DFT results

crystal  space group  experimental value  theory  result
PbFeO(BO<sub>3</sub>)  Pnma, #62  a = 7.009, b = 5.941, c = 8.334 Å (293 K, diffraction, on the paper's own axes)  LDA  lattice parameter a 6.529 Å; b-axis lattice constant 5.577 Å; cell length c 8.169 Å
L12 ScAl<sub>3</sub>  Pm-3m, #221  a = 4.106 Å (L12)  HSEsol  lattice parameter a 4.067 Å
rock-salt TaC  Fm-3m  a = 4.452 Å  PBE  lattice parameter a 4.477 Å
CsSbS<sub>2</sub>  P2<sub>1</sub>/c, #14  a = 7.715, c = 7.059 Å (structure determination, on the paper's own axes)  SCAN  lattice parameter a 7.776 Å; b-axis lattice constant 9.813 Å; cell length c 7.116 Å; unit cell parameter beta 101.41 degrees
Ba<sub>2</sub>HgS<sub>5</sub>  Pnma, #62  a = 12.19, b = 8.677, c = 8.371 Å (293 K, diffraction, on the paper's own axes)  revPBE  lattice parameter a 12.357 Å; b-axis lattice constant 8.979 Å; cell length c 8.645 Å
Li<sub>2</sub>GeO<sub>3</sub>  Cmc2<sub>1</sub>, #36  a = 9.634, b = 5.481, c = 4.843 Å (diffraction, on the paper's own axes)  revPBE+D3  lattice parameter a 9.556 Å; b-axis lattice constant 5.435 Å; cell length c 4.868 Å
Ta<sub>4</sub>AlC<sub>3</sub> MAX phase  -  a = 3.087, c = 23.7 Å (β (413 MAX phase))  rVV10  lattice parameter a 3.156 Å; cell length c 24.352 Å
K<sub>2</sub>EuGeSe<sub>5</sub>  P2<sub>1</sub>/c, #14  -  B3LYP  lattice parameter a 12.177 Å; b-axis lattice constant 10.349 Å; cell length c 9.170 Å; unit cell parameter beta 90.92 degrees
K<sub>3</sub>B<sub>6</sub>O<sub>10</sub>Cl  R3m, #160  a = 10.075, c = 8.864 Å (296 K, diffraction)  BEEF-vdW  lattice parameter a 10.204 Å; cell length c 9.041 Å
FeSi-type OsSi  -  a = 4.729 Å (cubic)  HSE06  lattice parameter a 4.740 Å
Ca<sub>2</sub>ZnSi<sub>2</sub>O<sub>7</sub>  P-42<sub>1</sub>m, #113  a = 7.87, c = 5.01 Å (melilite, 298 K, X-ray diffraction)  r2SCAN0  lattice parameter a 7.779 Å; cell length c 4.975 Å
CsGeI3  R3m  a = 8.358, c = 10.61 Å (293 K, diffraction)  r²SCAN  lattice parameter a 8.449 Å; cell length c 10.848 Å
NaVSi2O6  C2/c  a = 9.634, b = 8.741, c = 5.296 Å (on the paper's own axes)  PBE+U  lattice parameter a 9.782 Å; b-axis lattice constant 8.825 Å; cell length c 5.369 Å; unit cell parameter beta 106.85 degrees
chalcopyrite AgInS<sub>2</sub>  I-42d, #122  a = 5.87 Å (chalcopyrite)  PBE  lattice parameter a 5.925 Å; cell length c 11.503 Å
EuCdGeSe<sub>4</sub>  Ama2, #40  a = 10.752, b = 10.627, c = 6.674 Å (293 K, X-ray diffraction, on the paper's own axes)  r2SCAN0  lattice parameter a 10.838 Å; b-axis lattice constant 10.713 Å; cell length c 6.697 Å
B2 IrAl  Pm-3m  a = 2.977 Å (B2)  LAK  lattice parameter a 3.002 Å